1. Pb2OFCl [Cmme], (110) surface, 8.0 Å film: HSE06 hybrid DFT calculated band gap 3.54 eV
2. HfZrSiGeO8 [I-4, tetragonal]: MACE-MPA-0+D3(BJ) (machine-learned potential) elastic constant C44 78.42 GPa, maximum zone-centre vibrational frequency of the computational cell 806.7 cm^-1, enthalpy of mixing ΔH_mix from the I-4 end members HfZrGe2O8 and HfZrSi2O8 3.657 meV per atom, Poisson's ratio from the Hill-averaged bulk and shear moduli 0.316, speed of sound (longitudinal, polycrystalline) 7.261 km/s, transverse sound velocity vt of the polycrystalline aggregate 3.770 km/s
3. TiBi2AlO6 [R-3, rhombohedral]: DFT (PBEsol) (remark: doubtful: the cell is unstable against strain in DFT) elastic constant C11 183.3 GPa, elastic constant C12 246.2 GPa, elastic constant C13 104.4 GPa, elastic constant C33 250.6 GPa, elastic constant C44 74.49 GPa
4. Al2CTe [R3m, rhombohedral], Si at the Al position (4-fold site), 1 in every 32 substituted: DFT-LDA (remark: doubtful: it includes the strain energy of another functional's geometry) energy of substitution 0.92 eV
5. TaVC2 [P4/mmm, tetragonal], (110) facet, thickness t = 6.5 Å: DFT (PBE) average nearest-neighbor distance ⟨dNN⟩ 2.096 Å, height difference between the highest and lowest nuclei in the film 4.494 Å, minimum nearest-neighbour distance 1.977 Å
6. zinc-blende CdS: PET-OMat-S (machine-learned potential) volume 26.1 Å^3/atom; vs expt.: volume 24.81 Å³/atom (diffraction)
7. Ti2GeSi3 [C2], (100) surface, 8.4 Å film: DFT (PBEsol) density of states N(E) averaged over approximately EF ± 0.2 eV 0.482 states/eV per atom
8. LiBiO3 [R-3c]: LAK calculated largest energy gap near the Fermi level 2.135 eV, calculated E_LUMO − E_HOMO 0.788 eV; vs expt.: LiBiO3 (Pccn): band gap 1.63 eV
9. Zr2GeSiO8 [P-4m2, tetragonal], Sb at the Zr position, 1 in every 4 substituted: DFT-LDA energy of substitution 8.30 eV
10. antiperovskite Sr3SnO, Sb at the Sn position, 1 in every 7 substituted: r2SCAN meta-GGA energy of substitution -0.46 eV
11. CaMgNi4 [F-43m, cubic], In at the Mg position, 1 in every 4 substituted: LAK (remark: doubtful: it includes the strain energy of another functional's geometry) energy of substitution -0.17 eV
12. Mg3Al2O6 [R3m, rhombohedral], N at the O position (site 1 of 6), 16.7% N-doped: r2SCAN meta-GGA total spin moment per cell 1 μ_B, maximum site-projected spin moment 0.693 μ_B
13. vacancy-ordered double perovskite Cs2SnCl6, (110) facet, thickness t = 3.7 Å: PBEsol+D3(BJ) calculated band gap 3.09 eV; vs expt.: bulk Cs2SnCl6 (Fm-3m): optical gap 4.39 eV (powder, UV-vis absorption edge)
14. CdSiO3 [C2/m, monoclinic], (100) facet, thickness t = 20.2 Å: DFT-LDA calculated lowest direct bandgap 1.922 eV; vs expt.: bulk CdSiO3 (P21/c): band gap 5.1 eV (powder, 10 K, synchrotron UV-VUV luminescence excitation edge)
15. TaNbCN [R3m, rhombohedral], neutral vacant C site, relative to the pure elements, supercell of 28 atoms: DFT-LDA energy of formation 1.00 eV
16. Ga6Te3Se2S, sheet: PET-OMat-S (machine-learned potential) (remark: doubtful: the cell and its end members may not have kept one structure) mixing enthalpy ΔH_mix with respect to Ga2TeSe and Ga2TeS in the same 2D structure -1.426 meV per atom
17. ordered AlAs0.25Sb0.75 [Cm, monoclinic], (010) facet, thickness t = 4.3 Å: DFT-LDA electron affinity χ 3.90 eV
18. In2TeSe [R3m], sheet, 1 layer: PBE0@PBE (remark: doubtful) ionization potential 6.37 eV
19. GaAl5P3As3 [P1, triclinic], Se at the As position (site 2 of 3), 1 in every 6 substituted: SevenNet-0 (machine-learned potential) energy of substitution -0.44 eV
20. ordered Mg0.8Zn0.2O [C2/m, monoclinic], (100) facet, thickness t = 17.2 Å: HSE06@PBE electron affinity χ 3.88 eV
21. KLaTiO4 [P4/nmm]: r2SCAN meta-GGA volume 14.2 Å^3/atom; vs expt.: volume 14.20 Å³/atom (298 K, diffraction)
22. MnSb [P63/mmc, hexagonal], (11-20) facet, thickness t = 4.0 Å: DFT (PBE) net spin moment 1.49 μB per atom
23. chalcopyrite MgSiAs2, P at the As position, 1 in every 16 substituted: DFT (PBEsol) energy of substitution -0.23 eV
24. PtPdGeSi [Pmn21, orthorhombic]: MACE-MPA-0 (machine-learned potential) G_VRH 50.37 GPa, Hill-averaged Young's modulus 135.3 GPa, Poisson's ratio from the Hill-averaged bulk and shear moduli 0.343, speed of sound (longitudinal, polycrystalline) 4.461 km/s, transverse sound velocity vt of the polycrystalline aggregate 2.182 km/s, Debye temperature from elastic constants 290.9 K
25. wurtzite ZnSe: DFT (PBE) calculated largest energy gap near the Fermi level 1.181 eV, calculated E_LUMO − E_HOMO 1.181 eV; vs expt.: band gap 2.8 eV (wurtzite, 0 K, direct)
26. rock-salt ScN [Fm-3m], (001) surface, 6.8 Å film: DFT (PBE) surface energy γ 1.19 J m⁻²
27. In2Ga3P2As3 [Imm2, orthorhombic], (010) facet, thickness t = 6.1 Å: DFT (PBEsol) average nearest-neighbor distance ⟨dNN⟩ 2.457 Å, height difference between the highest and lowest nuclei in the film 4.584 Å, minimum nearest-neighbour distance 2.372 Å
28. WP, film, in (100) orientation,, thickness ~11 Å, N replacing the outermost P atoms: DFT (PBE) workfunction 4.68 eV
29. Ag3Sn [Pmmn, orthorhombic]: DFT (PBEsol) a-axis lattice constant 4.784 Å, b-axis length 5.921 Å, c-axis length 5.122 Å, mass density 10.12 g/cc, average nearest-neighbor distance ⟨dNN⟩ 2.918 Å, minimum nearest-neighbour distance 2.912 Å; vs expt.: a = 2.99, c = 4.81 Å (on the paper's own axes), density 9.93 g/cm³ (Cu3Ti type (oP8))
30. Ga4C [R-3m, rhombohedral], neutral Li interstitial defect, calculated in a cell of 30 atoms: DFT (PBEsol) density of states N(E) averaged over approximately EF ± 0.4 eV 0.240 states/eV per atom
31. 1T-FeCl2, 2D sheet, 2 ML: LDA (VWN) density of states N(E) averaged over approximately EF ± 0.2 eV 0.829 states/eV per atom, spin polarization P close to the Fermi level -100 %, maximum site-projected spin moment 3.493 μ_B
32. NiSi2 [Fm-3m, cubic]: RPBE density of states N(E) averaged over approximately EF ± 0.2 eV 0.288 states/eV per atom, ⟨vF⟩ 6.750 10⁵ m/s